[r2SCAN+U] hexagonal AgFe3O6 (P63/mcm, No. 193) (remark: the magnetic order is undecided): highest magnetic moment on any atom = 3.97 μ_B, saturation magnetization = 0.62 T, FM stabilisation energy against the most favourable competing order = -40 meV per magnetic atom
[r2SCAN with independent particles and HSE06's gap] rhombohedral NaLuS2 (R-3m, No. 166), gap: HSE06, wavelength: 589, thickness: 500: IPA optical dielectric constant = 4.92
[r2SCAN meta-GGA] monoclinic NaB2F7 (C2/c, No. 15): net magnetization = 0.0 Bohr magnetons per atom
[r2SCAN+rVV10] monoclinic TlAgHgO2 (C2/c, No. 15), spin polarisation off: volumetric mass density = 9.68 g/cm3, cohesive energy = 2.85 eV per atom
[r2SCAN+rVV10] orthorhombic RaI2 (Pnma, No. 62): computed VBM–CBM gap = 3.9 eV
[HSE06 hybrid DFT] monoclinic KLu(CO3)2 (C2/c, No. 15): computed VBM–CBM gap = 6.5 eV
[r2SCAN meta-GGA] PbO2 (I41/amd): computed VBM–CBM gap = 0.2 eV [expt.: PbO2 (β, P42/mnm): optical gap 1.7 eV]
[r2SCAN meta-GGA] IrZn6 (Cmmm): bulk modulus = 119 GPa
[r2SCAN+D4] cubic CuBr (Fm-3m, No. 225): volumetric mass density = 6.32 g/cm3, formation energy with respect to competing phases = 184 meV per atom [expt.: CuBr (γ, F-43m): density 5.26 g/cm³ (X-ray density)]
[r2SCAN+D3] rhombohedral SbOCl5 (R3, No. 146): enthalpy of formation = -0.7 eV per atom
[r2SCAN meta-GGA] Li2BeGeO4 (I-42m): enthalpy of formation = -2.3 eV per atom
[r2SCAN+U] cubic NaFeO2 (Fd-3m, No. 227): highest magnetic moment on any atom = 4.02 μ_B, saturation magnetization = 0.00 T, FM stabilisation energy against the most favourable competing order = -1.8 meV per magnetic atom [expt.: NaFeO2 (R-3m): saturation moment per atom 1.25 μB (in a saturating field, pulsed-field magnetization to 25 T); NaFeO2 (β, Pna21): ordered moment 4.2 μB (for Fe, 290 K)]
[r2SCAN+rVV10] monoclinic CsBiHg2Cl6 (Pc, No. 7): enthalpy of formation = -1.3 eV per atom
[r2SCAN+U] monoclinic FeCrO2(OH)2 (Pm, No. 6): net magnetization = 0.2 Bohr magnetons per atom
[r2SCAN+rVV10] orthorhombic Cs2Ca2BrCl5 (Amm2, No. 38): computed VBM–CBM gap = 5.0 eV
[DFT (PBE)] monoclinic Zn2(NH3)H(BH4)2(NH2) (Cm, No. 8): enthalpy of formation = -0.2 eV per atom